Simulation summary

Sr<sub>2</sub>LaIn [Fm-3m]; PET-MAD-S 1.6 (machine-learned potential); elastic stiffness c11: 5.90 GPa; elastic stiffness c12: 20.11 GPa; elastic stiffness c44: 12.49 GPa; highest phonon frequency at q = 0 for the cell used in the calculation: 108.8 1/cm
Y<sub>2</sub>Re<sub>4</sub>SiGeC<sub>2</sub> [Amm2]; rev-vdW-DF2; ΔE<sub>f</sub>: -0.4 eV per atom
Sn5GeN8 [Pm]; revPBE (remark: doubtful: it includes the strain energy of another functional's geometry); mixing enthalpy with respect to P63/m Sn<sub>3</sub>N<sub>4</sub> and P63/m Ge<sub>3</sub>N<sub>4</sub>: 28.81 meV per atom
WPCl, neutral P-on-Cl antisite in a sheet, 36-atom cell; PBEsol; largest local spin magnetic moment μ<sub>spin</sub>: 0.092 Bohr magnetons
stannous oxide, N-for-O substitution (N<sub>O</sub>) in a sheet, substitution level 1/18; r2SCAN+D3(BJ); WF: 5.2 eV
SnSSe [P2<sub>1</sub>/m], two-dimensional structure, 1-layer-thick film; HSE06@PBE; calculated smallest valence-to-conduction band gap at the same k-point: 1.771 eV
Ge3Si3N8 [R3], neutral Ge vacancy, 28-atom cell; PBE; net spin magnetic moment per cell: 4 Bohr magnetons; largest local spin magnetic moment μ<sub>spin</sub>: 0.507 Bohr magnetons
Si3H [P-3m1], sheet, 1 layer; rev-vdW-DF2; harmonic mean of the directional hole effective masses: 0.217 mₑ
orthorhombic lead dichloride; PBEsol; lattice parameter along the a axis: 7.539 Å; b-axis lattice constant: 4.485 Å; cell length c: 9.066 Å; density ρ: 6.025 g/cm3; mean nearest-neighbor separation: 2.849 Å; smallest interatomic separation: 2.831 Å; vs observed: a = 7.608, b = 4.525, c = 9.03 Å (diffraction, on the paper's own axes), density 5.85 g/cm³ (293 K)
Nb<sub>5</sub>Te<sub>4</sub>(0 0 1) surface [I4/m], t<sub>film</sub> = 3.6 Å; PBE (remark: doubtful: it includes the strain energy of another functional's geometry); E<sub>surf</sub>: 1.0 J/m2
AsP<sub>2</sub>N<sub>5</sub> [Cm]; PBEsol; mean P–neighbor distance (4 nearest neighbors): 1.692 Å; mean As–neighbor distance (4 nearest neighbors): 1.849 Å
IrCoSi<sub>2</sub>(1 0 0) surface [P2<sub>1</sub>], t<sub>film</sub> = 9.1 Å; revPBE (remark: doubtful: it includes the strain energy of another functional's geometry); E<sub>surf</sub>: 2.2 J/m2